Simulation summary

NaCl-type SnSe / PW91 / average volume per atom 28 Å³ per atom; vs lab value: volume = 27.27 Å³/atom (diffraction)
TiSSe, sheet, +3% uniaxial strain in its plane, at right angles to a shortest lattice vector / RPBE / work function 5.3 eV
HfZrO4 [P2_1/c, monoclinic] / GGA-PBE / average volume per atom 13 Å³ per atom
Si3GeSn2 [I-4m2, tetragonal], P = 1 GPa / HSE06@PBE / computed E_g^dir 0.811 eV
TiSi2O6 [C2, monoclinic], (100) biaxial strain, ε = -1% / r²SCAN / direction-averaged hole mass m_h (harmonic mean) 2.813 m_e
GaAlNP [P3m1, trigonal] / GGA-PBEsol (remark: without LO-TO splitting) / highest-frequency Γ mode without LO–TO splitting 685 cm-1
K2SnGeCl6 [Pm, monoclinic], (100) biaxial strain, ε = +0.75% / HSE06@PBE / computed E_g^dir 3.932 eV
Si7Ge4Sn3 [Cm, monoclinic], (010) biaxial strain, ε = +1.2% / GGA-PBE / average volume per atom 25 Å³ per atom
GaAlO3 [R32, rhombohedral] / PET-OMat-S (machine-learned potential) / average volume per atom 9 Å³ per atom
BaSrPb2O6 [P4/mmm] / r²SCAN / enthalpy of formation -1.9 eV per atom
SnGeN2 [R-3m, rhombohedral] / PET-OMat-S (machine-learned potential) / frequency of the lowest Γ-point optical mode (negative values denote imaginary frequencies) -133.8 cm-1
WMo5N6 [C2/m, monoclinic], strained +2.25% in shear between [100] and [001] / GGA-PBE / density of electronic states g(E) within roughly 0.4 eV on either side of the Fermi level 0.484 states/eV per atom / strain-induced change in total energy 4.219 meV per atom / shear stress τ 5.966 GPa
wurtzite CdS [P63mc] / GW (G0W0@PBE) / computed E_g^dir 2.247 eV; vs lab value: band gap = 2.42 eV
beta-NaFeO2-type MgSiN2 / TASK / computed E_g^dir 6.153 eV; vs lab value: MgSiN2 (Pna21): smallest direct gap = 6.35 eV (film, optical transmittance)
TaS2, two-dimensional structure, in-plane ε_xx = ε_yy = +3% / PET-MAD-S 1.6 (machine-learned potential) / strain-induced change in total energy 14.70 meV per atom / average in-plane stress σ_2D (+ tensile, − compressive) 2.459 N/m
MnS2 [R-3m, rhombohedral] / rev-vdW-DF2 / magnetic moment per atom 0.9 μB/atom
LiTiWO5 [Amm2, orthorhombic] / GGA-PBEsol / computed E_g 0.0 eV
cubic perovskite CsCdF3 [Pm-3m], +2% biaxial strain in the (001) plane, other dimensions held / TPSS / computed E_g^dir 4.545 eV
AlBN2 [P-6m2, hexagonal], P = 4 GPa / LDA / computed E_g^dir 1.923 eV
HfZrGeSiO8 [I-4, tetragonal], -0.8% uniaxial deformation along [001] / GGA-PBE / average volume per atom 10 Å³ per atom
zinc-blende InAs [F-43m], +1% biaxial strain in the (110) plane / AM05 / frequency of the lowest Γ-point optical mode (negative values denote imaginary frequencies) 204.7 cm-1
Ce2BiO2 [I4/mmm, tetragonal], (100) biaxial strain, ε = -1.5% / GGA-PBEsol / c-axis length 12.58 Å / mass per unit volume 8.751 g/cm³ / mean distance to the closest neighbouring atom 2.519 Å / minimum first-shell coordination distance d_min of O 2.293 Å / longest O–neighbour distance in the first coordination sphere 2.325 Å / out-of-plane strain ε_⊥ for the (100) orientation 1.104 %; vs lab value: unstrained Ce2BiO2 (I4/mmm): a = 4.034, c = 13.736 Å (diffraction)
CuZn2O3 [P3m1, trigonal], P3m1-ordered, unlike-pair fraction 33% / GGA-PBE / cell parameter a 3.257 Å / c-axis length 15.95 Å / mass per unit volume 5.495 g/cm³ / mean distance to the closest neighbouring atom 1.981 Å
L10 PtPd [P4/mmm, tetragonal], (001) biaxial strain, ε = +0.75% / GGA-PBE / out-of-plane strain ε_⊥ for the (001) orientation -1.038 %